DFT results

formula  symmetry  case  method  remark  result  expt.
1T-nickel ditelluride  -  -  PBE+D3(BJ)  -  lattice parameter a 3.836 Å; c lattice constant 5.119 Å; density ρ 7.990 g/cc; ⟨d_NN⟩ 2.575 Å; smallest first-neighbour distance of tellurium 2.575 Å; longest Te–neighbour distance in the first coordination sphere 2.575 Å  a = 3.869, c = 5.308 Å (melonite, cadmium iodide type), density = 7.575 g/cm³ (hexagonal, 300 K)
vacancy-ordered double perovskite Rb2SnBr6  Fm-3m  -  LAK  -  theoretical energy gap 1.80 eV  -
Ag1 Se2 Tl1  R-3m  -  PET-OMat-S (machine-learned potential)  -  cell volume per atom 24.1 Å^3/atom  Ag1 Se2 Tl1 (P-31m): volume = 28.01 Å³/atom (diffraction)
IrMo2Al  P4/mmm  -  PBE  -  DOS within ~0.2 eV of E_F 0.691 states/eV per atom; Fermi-surface average of v_F 2.747 10⁵ m/s  -
ordered Sn1.5Si0.5C3  R3m  -  PBEsol  -  cell volume per atom 13.2 Å^3/atom  -
Mo3Sb7  Im-3m  at 1 GPa  r²SCAN  doubtful  DOS within ~0.4 eV of E_F 0.689 states/eV per atom  -
ordered HfS1.75Se0.25  R3m  -  PBE  -  hole effective mass m_h* harmonically averaged over directions 0.499 m₀; shear modulus (VRH average) 28.72 GPa; polycrystalline Young's modulus (Hill) 70.14 GPa; elastic tensor component C11 82.61 GPa; elastic tensor component C12 22.41 GPa  -
Ge1 Ir1 Pd1 Si1  Pmn21  -  PBE  -  cell volume per atom 15.5 Å^3/atom  -
Ag6 Cl1 H1 S2  C2  -  PBE+D4  -  electron effective mass m* 0.32 m₀  -
LaHg2  P6/mmm  -  rVV10  doubtful  Fermi-surface average of v_F 5.041 10⁵ m/s  -
NiGe  P213  -  WC  -  DOS within ~0.2 eV of E_F 0.389 states/eV per atom  -
SnSi3C4  Amm2  +1.6% uniaxial strain along [100]  PBEsol  without LO-TO splitting  highest phonon wavenumber at q = 0 (without LO–TO splitting) 831 cm^-1  -
Fe7 Pd6 Pt1  P4/mmm  -  PW91  -  DOS within ~0.4 eV of E_F 0.707 states/eV per atom; DOS spin polarization near E_F -61.85 %; highest spin magnetic moment among all atomic sites 3.018 Bohr magnetons  -
Ga1 Lu1 O3  P63/mmc  [1-100] axis strained by -3.6%, remaining dimensions unchanged  MACE-MPA-0+D3(BJ) (machine-learned potential)  -  E_strain 12.39 meV per atom; applied uniaxial stress (σ > 0 for tension) -9.468 GPa  -
Hg1 N2 Zr1  R-3m  -  LAK  -  theoretical minimum direct band gap 1.000 eV  -
Ca2 S3 Se1 Zn2  P3m1  -  PET-MAD-S 1.6+D3(BJ) (machine-learned potential)  -  cell volume per atom 25.4 Å^3/atom  -
Ba1 Mg1 O7 Te2  Ama2  [100] axis strained uniaxially by +1.5%  r²SCAN  -  longest O–neighbour distance in the first coordination sphere 2.058 Å; avg. transverse strain ε_T -0.491 %  -
C1 Mo1 V1  P3m1  -1% (11-20) biaxial strain  SevenNet-l3i5 (machine-learned potential)  -  E_strain 2.469 meV per atom; mean in-plane stress σ_∥ (positive = tensile) -3.355 GPa  -
La3Ga5MnO14  P321  -  PBE+U  -  net spin moment 0.13 μB per atom  -
Co1 Fe2 Ni1  P4/mmm  +0.5% (001) biaxial strain  LDA  -  lattice parameter a 2.426 Å; c lattice constant 6.853 Å; density ρ 9.444 g/cc; ⟨d_NN⟩ 2.406 Å; smallest first-neighbour distance of cobalt 2.400 Å; longest Co–neighbour distance in the first coordination sphere 2.426 Å  -
Y4Co7Ge6  Im-3m  -  PBE  -  E_f -0.55 eV atom⁻¹  -
La1 Nb1 O8 Si2  I-4m2  under biaxial strain of +2.25% in the (001) plane, other dimensions fixed  PBE  -  E_strain 11.22 meV per atom; mean in-plane stress σ_∥ (positive = tensile) 6.484 GPa  -
Al2 Rh1  P4/mmm  -  PBE  -  cell volume per atom 17.0 Å^3/atom  -
iron(III) tantalate  C2/m  -  r²SCAN  -  highest spin magnetic moment among all atomic sites 4.149 Bohr magnetons; total-energy difference E − E_P21/c -22.75 meV per atom  FeTaO4 (P42/mnm): ordered moment = 2.96 μB (for Fe, 77 K)